First-principles data

compound & symmetry & system & experiment & functional & remark & result \\
\hline
ordered In0.5Al0.5Ni & P4/mmm & - & - & SevenNet-l3i5 (machine-learned potential) & - & average volume per atom 14.0 Å3/atom \\
Au4 In3 Sb1 & Cmmm & - & - & PET-OMat-S (machine-learned potential) & - & frequency of the lowest Γ-point optical mode (negative values denote imaginary frequencies) 27.82 cm-1 \\
Hg5 Pb1 S4 Se2 & P3m1 & lattice fixed to that of PbCd5S4Se2 & - & HSE06 & - & calculated bandgap 0.39 eV \\
Nb1 Pt3 & I4/mmm & (001) biaxial strain, ε = +1.2% & unstrained Nb1 Pt3 (P21/m): volume 15.35 Å³/atom (diffraction) & r²SCAN & - & average volume per atom 15.8 Å3/atom \\
Cl1 Cr1 O1 & - & isolated sheet, uniaxial ΔL/L_0 = -0.5% along the in-plane direction orthogonal to a shortest lattice vector & - & HSE06 & - & max. atomic spin moment m_s 2.910 μ_B \\
ZrTa3C4 & C2/m & +1.6% uniaxial strain along [100] & - & r²SCAN & - & average volume per atom 11.7 Å3/atom \\
I1 In2 Li1 Se3 & Cm & - & - & r²SCAN & - & electron effective mass m* 0.24 mₑ \\
TaWCo3Ni3 & Amm2 & - & - & HSE06 & - & average volume per atom 11.4 Å3/atom \\
Co1 Cu1 Sn4 & I422 & - & - & PBEsol & - & ρ 8.802 g/cm³; mean NN distance 2.751 Å; lattice parameter along the a axis 6.418 Å; unit-cell edge length c 5.471 Å; average distance from the Cu site to its 10 nearest neighbors 2.755 Å \\
Mg1 Rh1 Sc2 & P4/mmm & - & - & PBEsol & doubtful & DOS within ~0.2 eV of E_F 0.827 states/eV per atom; mean carrier speed at the Fermi energy 2.713 10⁵ m/s \\
SiTa & I-4m2 & - & - & PBEsol & - & DOS within ~0.2 eV of E_F 0.505 states/eV per atom; mean carrier speed at the Fermi energy 6.364 10⁵ m/s \\
Ga1 Ru4 Sc2 Zn1 & P4/mmm & - & - & r²SCAN & - & average volume per atom 14.8 Å3/atom \\
Np1 Pd2 Si2 & I4/mmm & - & - & PBEsol & - & max. atomic spin moment m_s 3.551 μ_B \\
Ba1 Cu1 Lu1 S3 & Cmcm & - & - & r²SCAN & - & ρ 5.828 g/cm³; mean NN distance 2.520 Å; lattice parameter along the a axis 3.964 Å; unit cell dimension b 13.49 Å; unit-cell edge length c 10.06 Å; average distance from the Lu site to its 6 nearest neighbors 2.696 Å \\
C10H12N2 & P-1 & - & volume 8.84 Å³/atom (100 K, diffraction) & PET-OMat-S+D3(BJ) (machine-learned potential) & doubtful: it relaxed to a cell whose proportions differ from the given one's by over 8% & average volume per atom 8.9 Å3/atom \\
Mn2 Ni1 Si1 & I4/mmm & - & - & MGGAC & doubtful & net spin moment 0.76 μB per atom \\
HfTiRu3 & P4mm & - & - & PET-OMat-S (machine-learned potential) & - & stiffness matrix element C44 63.97 GPa; ν_VRH 0.339; longitudinal sound velocity v_l (polycrystalline) 4.865 km/s; aggregate shear-wave velocity V_S 2.399 km/s; elastic-constant Debye temperature T_D 320.0 K \\
Mg2 P2 Sr1 & I4/mmm & - & - & LDA & - & electron effective mass m* 0.28 mₑ \\
Ta1 Ti2 W5 & P42/mmc & - & - & PBEsol & - & DOS within ~0.4 eV of E_F 1.011 states/eV per atom \\
Co2 Cu3 Ni1 Ru1 & Fmm2 & ordered, space group I4mm, 0% unlike pairs & - & MACE-MPA-0 (machine-learned potential) & - & average volume per atom 11.9 Å3/atom \\
Fe2 Mn3 Ni2 Pt1 & R3m & lattice fixed to that of Fe2CoMn3Ni2 & - & r²SCAN & - & DOS within ~0.2 eV of E_F 0.757 states/eV per atom; spin polarization near the Fermi level -55.75 %; max. atomic spin moment m_s 3.607 μ_B \\
B2 Bi1 O7 Sb1 Sr1 & R3 & - & - & MACE-MPA-0 (machine-learned potential) & without LO-TO splitting & highest phonon wavenumber at q = 0 (without LO–TO splitting) 914 cm-1 \\
CoSeS & Pmn21 & spins alternating (110) planes & - & PBEsol & - & average volume per atom 15.0 Å3/atom \\
Ag1 Al1 O4 Si1 & I-4 & - & - & HSEsol & - & calculated minimum direct band gap 4.454 eV \\